At the GGA-PBE level, a substitutional gallium impurity at the silicon site (Ga_Si) (5-fold site) in LaRhSi3 in I4mm (1 out of 15) (remark: doubtful: the average over energy may be far from the value at the Fermi level itself, and can even change the other way) shows a density of states within about 0.4 eV of the Fermi level of 0.316 states/eV per atom.
At the RPBE level, a neutral silicon vacancy defect (Vac_Si) (site 2 of 5) in ordered Sn0.375Si0.625 in R3m (32-atom host supercell, Si-rich regime) (remark: doubtful: it includes the strain energy of another functional's geometry) shows a formation energy of 1.41 eV.
According to PBE+D3, the (010) In2AlP2As surface in Cm (4.1 Å thick film) has an ionization energy of 5.39 eV.
According to PBE+D3(BJ), the (010) Ga2AlAsSb2 surface in Imm2 (8.6 Å thick film) has an ionization energy of 4.66 eV.
At the PBE+D3(BJ) level, the (001) surface of theta-Al2O3 in C2/m (5.5 Å film) (remark: doubtful: it includes the strain energy of another functional's geometry) shows a surface energy of 1.37 J/m². Experimentally, Al2O3 (phase not stated) has a mean surface energy of 0.905 J/m² (face).
At the MACE-MPA-0 (machine-learned potential) level, the (010) surface of PtPdSi2 in P21/m (7.1 Å film) shows a surface energy of 1.41 J/m².
At the RPBE level, the (11-20) surface of HfMoC in P3m1 (7.8 Å film) (remark: doubtful: it includes the strain energy of another functional's geometry) shows a surface energy of 2.49 J/m².
At the HSE06 hybrid DFT level, the (110) zinc-blende CdSe surface in F-43m (12.9 Å thick film) shows a calculated band gap of 2.10 eV. Measurements on bulk CdSe (zincblende, F-43m) find a band gap of 1.7 eV (300 K).
According to GGA-PBE, a substitutional tin impurity at the tungsten site (Sn_W) (next to 3 Ge and 7 Si) in ordered W0.5Mo0.5Ge0.75Si1.25 in Amm2 (doped with 16.7% tin) has a density of states within about 0.4 eV of the Fermi level of 0.287 states/eV per atom.
At the GGA-PBE level, orthorhombic PtSi in Pnma shows a volume of 15.3 Å³ per atom. Experimentally, PtSi (Pnma) has a volume of 14.79 Å³/atom (diffraction).
At the PBE0@PBE level, perovskite NaMgF3 in Pnma shows a calculated band gap of 9.96 eV.
At the DFT-LDA level, a substitutional molybdenum impurity at the titanium site (Mo_Ti) in ordered Hf0.25Zr0.25Ti0.5N in P-1 (1 out of 8) (remark: doubtful: it includes the strain energy of another functional's geometry) shows a substitution energy of 2.93 eV.